DFT results

According to HSE06@PBE, a neutral Ga antisite on the Al site in Ga2AlAs3 (space group #4) (24-atom cell) has a calculated largest Eg near the Fermi energy of 1.527 eV and a calculated HOMO-LUMO energy gap ΔEHL of 1.527 eV.
At the PW91 level, a neutral O vacancy defect (site 4 of 4) in MgZn5O6 (space group #146) (24-atom cell) shows a calculated largest Eg near the Fermi energy of 1.568 eV and a calculated HOMO-LUMO energy gap ΔEHL of 1.568 eV.
According to DFT (PBE), S-site Cl in CdZnSSe (space group #25) (1 in 8) has a calculated largest Eg near the Fermi energy of 0.819 eV and a calculated HOMO-LUMO energy gap ΔEHL of 0.000 eV. As measured, Cd0.5Zn0.5S0.5Se0.5 (wurtzite, P63mc) has a band gap of 2.45 eV (film, 300 K, optical transmission).
At the HSE06 hybrid DFT level, ScCu2GaO4 (space group P-3m1) shows a calculated largest Eg near the Fermi energy of 2.576 eV and a calculated HOMO-LUMO energy gap ΔEHL of 2.576 eV.
According to HSE06 hybrid DFT, an isolated sheet of Hf2S3Se has a calculated largest Eg near the Fermi energy of 1.768 eV and a calculated HOMO-LUMO energy gap ΔEHL of 1.768 eV.
At the DFT (PBE) level, a neutral Mg interstitial in MgCdSn2O6 (space group #146) (40-atom cell) shows a calculated largest Eg near the Fermi energy of 1.473 eV and a calculated HOMO-LUMO energy gap ΔEHL of 0.000 eV.
According to PBE0@PBE, F substituting for O (site 1 of 2) in Mg2SiO4 (space group P-3m1) (1 in 24) has a calculated largest Eg near the Fermi energy of 3.639 eV, a calculated HOMO-LUMO energy gap ΔEHL of 2.751 eV, a net spin magnetic moment per cell of 1 μ_B and a highest spin moment of any atom of 0.299 μ_B. In the lab, undoped Mg2SiO4 (forsterite, Pnma) shows an optical gap of 7.5 eV (single crystal, onset of absorption, possibly excitonic, band gap may be higher, optical transmission).
According to DFT-LDA, Hg-site Cu in Cd2HgS3 (space group #119) (1 in 5) has a calculated largest Eg near the Fermi energy of 0.482 eV and a calculated HOMO-LUMO energy gap ΔEHL of 0.000 eV.
According to r2SCAN meta-GGA, GaAl2N3 (space group #186) has a calculated largest Eg near the Fermi energy of 3.692 eV and a calculated HOMO-LUMO energy gap ΔEHL of 3.692 eV. Experiment gives GaAl2N3 (alloy, P63mc) a band gap of 4.87 eV (film, optical transmittance and reflectance).
According to revPBE, HgZnSeSO8 (space group #6) has a calculated largest Eg near the Fermi energy of 1.876 eV and a calculated HOMO-LUMO energy gap ΔEHL of 1.876 eV.
According to GFN1-xTB (tight binding), Si-site Al (site 1 of 4) in SnSi4C5 (space group #156) (1 in 16) has a calculated largest Eg near the Fermi energy of 1.807 eV and a calculated HOMO-LUMO energy gap ΔEHL of 0.000 eV.
At the DFT (PBE) level, O substituting for N in willemite-II Si3N4 (space group I-43d) (3.12% O) shows a calculated largest Eg near the Fermi energy of 3.876 eV and a calculated HOMO-LUMO energy gap ΔEHL of 0.000 eV. Experiment gives undoped Si3N4 (amorphous) a band gap of 5.0 eV (298 K).
According to PBE+D3(BJ), S-site As (site 1 of 4) in W3MoS8 (space group #25) (1 in 16) has a calculated largest Eg near the Fermi energy of 0.632 eV and a calculated HOMO-LUMO energy gap ΔEHL of 0.000 eV. Experiment gives Mo0.25W0.75S2 (alloy, P63/mmc) an optical gap of 1.9 eV (1 layer, reflectance contrast at room temperature).
According to DFT (PBEsol), a neutral In antisite on the P site in Al3InP4 (space group #215) (32-atom cell) (remark: doubtful: the moment doesn't fit the electron count, so bands are partly filled on this k-mesh) has a calculated largest Eg near the Fermi energy of 0.543 eV and a calculated HOMO-LUMO energy gap ΔEHL of 0.000 eV.
At the DFT (PBE) level, RbCOF3 (rubidium trifluoromethoxide) (space group #14) shows a calculated largest Eg near the Fermi energy of 6.500 eV and a calculated HOMO-LUMO energy gap ΔEHL of 6.500 eV.
At the HSE06 hybrid DFT level, zinc-blende SiGe (space group F-43m) shows a calculated largest Eg near the Fermi energy of 1.123 eV and a calculated HOMO-LUMO energy gap ΔEHL of 1.123 eV. In experiments on Si0.5Ge0.5 (alloy, amorphous), the optical gap is 1.45 eV (film, hydrogenated a-Si,Ge:H, about 50 at.% Ge, glow discharge, Tauc plot).